Computed values

- AgTeO2(NO3) [Pbcn]: r2SCAN+rVV10 average volume per atom 13 Å^3/atom; vs experiment: volume = 13.16 Å³/atom (diffraction)
- TaVTe (tantalum vanadium telluride) [P4/nmm]: r2SCAN+rVV10 average volume per atom 20 Å^3/atom
- LiSbSe2 [C2/c]: r2SCAN+rVV10 average volume per atom 24 Å^3/atom
- Ba2NiO3 (barium nickel oxide) [Immm]: DFT-r2SCAN average volume per atom 16 Å^3/atom
- SbSeI [C2/m]: r2SCAN+rVV10 average volume per atom 34 Å^3/atom; vs experiment: SbSeI (Pnma): volume = 31.15 Å³/atom (diffraction)
- pyrochlore TlNbO3: DFT-r2SCAN average volume per atom 15 Å^3/atom
- Na5As2H [I41md]: DFT-r2SCAN average volume per atom 22 Å^3/atom
- SrHgTi2O6 (strontium mercury titanium oxide) [Pmc21]: DFT-r2SCAN average volume per atom 12 Å^3/atom
- zeta′-Au5Sn: DFT-r2SCAN average volume per atom 18 Å^3/atom; vs experiment: volume = 17.88 Å³/atom (diffraction)
- Sc3AsO6 [P-3]: r2SCAN+D4 average volume per atom 13 Å^3/atom
- ordered MgIn0.5Ga0.5 [P4/mmm]: DFT-r2SCAN average volume per atom 21 Å^3/atom
- InSbO3 [R-3]: DFT-r2SCAN average volume per atom 18 Å^3/atom
- intermetallic AcAuPb [P63mc]: DFT-r2SCAN average volume per atom 30 Å^3/atom
- intermetallic SrPd2Tl3 [P6/mmm]: DFT-r2SCAN average volume per atom 25 Å^3/atom
- Mg4AlB (magnesium aluminum boride) [P6/mmm]: DFT-PBE average volume per atom 20 Å^3/atom
- NaTi2SbO6 [R3]: DFT-r2SCAN average volume per atom 12 Å^3/atom